DFT results

crystal; symmetry; case; theory; remark; result; measured
HgCN2; P21/c; -1.2% uniaxial strain along [001]; r2SCAN+rVV10; without LO-TO splitting; highest zone-center phonon frequency 2104 cm-1; -
Y₂Si; R-3m; -; DFT-PBEsol; without LO-TO splitting; highest zone-center phonon frequency 272 cm-1; -
Na2Te5; C2/m; -; DFT-PBEsol; without LO-TO splitting; highest zone-center phonon frequency 145 cm-1; -
SnPb3CGe3; P3m1; -; DFT-HSE06; -; "elastic constant C33 122.5 GPa; elastic constant C44 25.65 GPa; Poisson's ratio (Hill average) 0.270; longitudinal speed of sound in a polycrystal 3.506 km/s; transverse speed of sound in a polycrystal 1.968 km/s; elastic Debye temperature 216.4 K"; -
NbYN₂; P6₃/mmc; +3% equibiaxial strain in (0001); HISS; -; lowest optical phonon at the zone centre (negative if imaginary) 116.2 cm⁻¹; -
PbSnIn₂; I-4m2; uniaxially strained by +1% along [010]; DFT-r2SCAN; -; mean transverse strain -0.418 %; -
beta-cristobalite SiO₂; I-42d; +0.8% equibiaxial strain in (001); MACE-MPA-0 (machine-learned potential); -; volume 16.0 Å³/atom; unstrained SiO2 (P3221): volume 12.54 Å³/atom (diffraction)
Ag₃CdPt₆; Pm; under biaxial strain of +2.25% in the (010) plane, other dimensions fixed; DFT-HSE06; -; calculated band gap 0.00 eV; -
AgTlTe; P4/nmm; -; PET-OMat-S (machine-learned potential); -; lowest optical phonon at the zone centre (negative if imaginary) 12.02 cm⁻¹; -
SnSi₂Ge₃; P3m1; -; PET-OMAD-S (machine-learned potential); -; formation energy 0.07 eV/atom; -
Mo₃Co; Immm; uniaxially strained by +0.5% along [001]; DFT-PBEsol; without LO-TO splitting; highest zone-center phonon frequency 266 cm-1; -
SnY₂MgN₄; I-42m; -; DFT-HSE06; -; mean electron effective mass 0.28 m_e; -
AuScGe; F-43m; uniaxially strained by +0.8% along [111]; GW (G₀W₀@HSE06); -; calculated smallest direct gap 1.142 eV; -
KN3; R-3m; -; mBEEF; -; mean electron effective mass 0.98 m_e; -
Ga6PAs4Sb; Pmm2; -; PET-OMAD-S (machine-learned potential); -; elastic Debye temperature 305.3 K; -
WMgSe₄; P2/c; -; DFT (LDA); -; volume 22.5 Å³/atom; -
Li₂GeN₂; I4/mmm; -; GW (G₀W₀@PBE); -; calculated smallest direct gap 3.735 eV; -
HfFeIrZn; F-43m; on the lattice of TiFeIrZn; DFT-PBEsol; -; lowest optical phonon at the zone centre (negative if imaginary) 190.6 cm⁻¹; -
Sr2RuGa; R3m; at 3 GPa; PET-OMAD-S (machine-learned potential); without LO-TO splitting; highest zone-center phonon frequency 275 cm-1; -
Ca₂LiPSe; P4/mmm; -1.5% equibiaxial strain in (001); DFT-HSE06; -; calculated smallest direct gap 2.070 eV; -
PbFeAg₂S₄; Fmm2; -; DFT-PBEsol; -; net magnetic moment 0.00 μB/atom; -
ordered ZrSi₀.₇₅Ge₁.₂₅; Cm; -; r2SCAN+SOC; -; volume 17.7 Å³/atom; -
CoBaO₂; Cmcm; -; DFT-r2SCAN; -; formation energy -1.97 eV/atom; -
ZnS; P63mc; -0.5% uniaxial strain along [1-100]; PET-OMAD-S (machine-learned potential); -; "energy relative to the unstrained cell 0.137 meV/atom; uniaxial stress, positive in tension -0.462 GPa"; -